Formula & Symmetry & Case & Method & Result & experimental value \\
\hline
Co3In2O2 & R-3m, No. 166 & - & GGA-PBEsol & density 7.544 g/cm³; mean distance to the nearest neighbour 2.063 Å; lattice constant a 5.098 Å; lattice constant c 12.86 Å; mean distance from the O site to its 3 nearest neighbours 1.858 Å & - \\
B2 CoAl & Pm-3m & - & LDA & elastic constant C44 161.7 GPa; Poisson's ratio (Hill average) 0.247; longitudinal speed of sound in a polycrystal 7.557 km/s; transverse speed of sound in a polycrystal 4.381 km/s; elastic Debye temperature 654.1 K & Debye temperature = 630 K (calorimetric, adiabatic low-temperature calorimetry) \\
NiAs & Fm-3m, No. 225 & - & revPBE & volume 15.2 Å³ per atom & NiAs (P63/mmc): volume = 14.07 Å³/atom (diffraction) \\
TiMoCN & R3m, No. 160 & - & GGA-PBE & lattice constant a 3.039 Å; lattice constant c 15.09 Å; density 7.008 g/cm³; mean distance to the nearest neighbour 2.127 Å & - \\
LuNbO4 & P-4m2 & - & HSE03 & theoretical smallest direct gap 3.075 eV & - \\
Ca2CuSbO4 & P4/mmm & at 20 GPa & MACE-MPA-0 (machine-learned potential) & volume 11.9 Å³ per atom & - \\
Fe2Co3Pd3 & P4mm & on the lattice of Fe2Co3Ni3 & MS2 & density of states within about 0.2 eV of the Fermi level 0.504 states/eV per atom; spin polarisation near the Fermi level -42.94 %; largest spin moment on one atom 2.928 μB & - \\
Ge3Si5 & Amm2 & +2% biaxial strain in the (100) plane & GFN1-xTB (tight binding) & volume 23.4 Å³ per atom & - \\